Simulation summary

trigonal ordered MoSSe0.5Te0.5 [No. 156], biaxial ε∥ = -3%, (0001) plane
functional: HSE03
computed bandgap: 0.99 eV

triclinic Br6GaK [No. 1], uniaxial strain ε = -1% along [001]
functional: DFT-HSE06
computed bandgap: 3.39 eV

tetragonal Hg2Mg2Sr [No. 139], biaxial ε∥ = +1.6%, (100) plane
functional: HISS
computed bandgap: 0.00 eV

NbIr4Al [F-43m]
functional: MS-PBEl
computed bandgap: 0.00 eV

monoclinic F2PtS2 [No. 12], P = 4.5 GPa
functional: optB88-vdW
computed bandgap: 0.00 eV

orthorhombic Cd5PRu6 [No. 71]
functional: DFT-HSE06
computed bandgap: 0.00 eV

Mn4Fe3Ni [I4/mmm]
functional: PBEsol+DMFT
computed bandgap: 0.00 eV

tetragonal C4CoHgN4Se4 [No. 82]
functional: DFT-HSE06
remark: doubtful: the k-points may have missed a band edge, or a crossing of bands
computed bandgap: 3.22 eV

Fe3CoPtNi7 [Pmmm]
functional: DFT-HSE06
computed bandgap: 0.00 eV

rhombohedral BeHg3S2Se2 [No. 160]
functional: DFT-r2SCAN
computed bandgap: 0.00 eV

tetragonal carbon dioxide [No. 136], P = 2 GPa
functional: evGW0@PBEsol
computed bandgap: 10.73 eV

rhombohedral sodium indate [No. 166]
functional: r²SCAN0
computed bandgap: 4.72 eV
measured: band gap = 3.9 eV (powder)

rhombohedral AgAuInNi2 [No. 160]
functional: LDA (VWN)
computed bandgap: 0.00 eV

A15 GeV3, uniaxial strain ε = +1% along [110]
functional: DFT-r2SCAN
computed bandgap: 0.00 eV
measured: unstrained GeV3 (Pm-3n): band gap = 0 eV (a metal, no gap)

Sr2Cu2Cr2TeS5 [Pm], on the lattice of Ba2Cu2Cr2TeS5
functional: HSEsol
computed bandgap: 1.09 eV

tetragonal Na2Se4SiZn [No. 121]
functional: DFT-PBEsol
computed bandgap: 0.93 eV

hexagonal Al23Ta4 [No. 194]
functional: HSE12s
computed bandgap: 0.00 eV

rhombohedral C6H18Cr2N12 [No. 148], P = 2 GPa
functional: PBEsol+DMFT
computed bandgap: 2.58 eV

tetragonal Cl5K3Mn [No. 140], ferromagnetic order
functional: DFT-HSE06
computed bandgap: 5.40 eV

tetragonal NiP2Si [No. 115], biaxial ε∥ = -1%, (001) plane
functional: PBEsol+DMFT
computed bandgap: 0.00 eV

trigonal HfO9Sr3Ta2 [No. 164]
functional: DFT-HSE06
computed bandgap: 0.00 eV

C11H24Cl6In2Te2 [P-1]
functional: LC-ωPBE
computed bandgap: 9.77 eV

orthorhombic PoSZr [No. 62], +3% axial strain along [100] at fixed cross-section
functional: HSEsol
computed bandgap: 0.00 eV

monoclinic ordered AgScTe1.5Se0.5 [No. 7], with the lattice vectors of Ag2In2Te3Se
functional: DFT-HSE06
computed bandgap: 2.41 eV

triclinic BrCl3GaNa [No. 1], with the lattice vectors of AgGaCl3Br
functional: DD-PBE0
computed bandgap: 7.39 eV

rhombohedral Cl8Mn3Na2 [No. 166], ↑↑↓ spin order
functional: DFT-HSE06
computed bandgap: 4.95 eV

rhombohedral AlGa4NP4 [No. 160]
functional: DFT (LDA)
computed bandgap: 0.18 eV

orthorhombic ordered Sc0.2Al0.4Ga0.4N [No. 44]
functional: DFT-PBEsol
computed bandgap: 2.55 eV

tetragonal ordered In0.8Al0.2P0.6Sb0.4 [No. 119]
functional: vdW-DF2
computed bandgap: 0.00 eV

trigonal HfO6ScTa [No. 163], biaxial ε∥ = -1.5%, (0001) plane
functional: ωB97X
computed bandgap: 10.42 eV

rhombohedral Al3Ga2NSb4 [No. 160]
functional: DFT-r2SCAN
computed bandgap: 0.00 eV

PbBPO5 [P3121], at 1.5 GPa
functional: DFT-HSE06
computed bandgap: 6.12 eV